1. Fe3Co3Zn2C2 (space group P4mm), +1% biaxial strain in the (001) plane: DFT (PBEsol) net magnetic moment 0.52 μB/atom
2. VI3O9 (space group P63, #173): PBE+U net magnetic moment 0.15 μB/atom
3. LaRu3Pb2 (space group P6/mmm, #191): r2SCAN meta-GGA net magnetic moment 0.32 μB/atom
4. VNbO4 (space group Pc, #7): DFT (PBE) net magnetic moment 0.33 μB/atom
5. MoCo2 (space group Fd-3m, #227), [001] axis strained by +1.5%, remaining dimensions unchanged: BLYP net magnetic moment 0.46 μB/atom
6. Ni (space group Fm-3m): DFT-LDA net magnetic moment 0.64 μB/atom; vs experiment: saturation moment per atom = 0.61 μB (fcc, 298 K)
7. MnNiF4 (space group Cmmm), +1.5% biaxial strain in the (100) plane: DFT (PBEsol) net magnetic moment 0.50 μB/atom
8. A-type Nd2O3: r2SCAN meta-GGA net magnetic moment 1.20 μB/atom
9. bcc Fe (space group Im-3m, #229), uniaxial strain ε = -2.4% along [001]: DFT (PBE) net magnetic moment 2.08 μB/atom; vs experiment: unstrained Fe (Im-3m): saturation moment per atom = 2.22 μB (ground state)
10. cubic perovskite SrCoO3 (space group Pm-3m), -3% biaxial strain in the (001) plane, other dimensions held: DFT (PBE) net magnetic moment 0.50 μB/atom; vs experiment: unstrained SrCoO3 (cubic perovskite, Pm-3m): saturation moment per atom = 0.5 μB
11. CuPbF6 (space group P-1, #2), applied [001]–[100] shear of +2.25%: HSEsol net magnetic moment 0.12 μB/atom
12. Ni3AuAg2 (space group P-3m1, #164): DFT (PBE) net magnetic moment 0.10 μB/atom